Ce3CuZn2Al3 (P-62m) by PBE => atomic volume 20.9 Å³/atom
Ca2Mn3O8 (R-3m) by r²SCAN+rVV10 => atomic volume 11.5 Å³/atom [observed: Ca2Mn3O8 (C2/m): volume 11.53 Å³/atom (diffraction)]
Zr2CO2 (R-3m) by r²SCAN+rVV10 => atomic volume 13.6 Å³/atom
Tl3La2Br12Cl3 (R32) by r²SCAN+rVV10 => atomic volume 60.1 Å³/atom
PdCrCl6 (C2) by r²SCAN+U => atomic volume 24.2 Å³/atom
Li2FeF4 (C2) by r²SCAN+U => atomic volume 10.7 Å³/atom
NaCuNb2S4 (R-3m) by r2SCAN => atomic volume 17.9 Å³/atom
MgZrS2 (P63/mmc) by r2SCAN => atomic volume 17.6 Å³/atom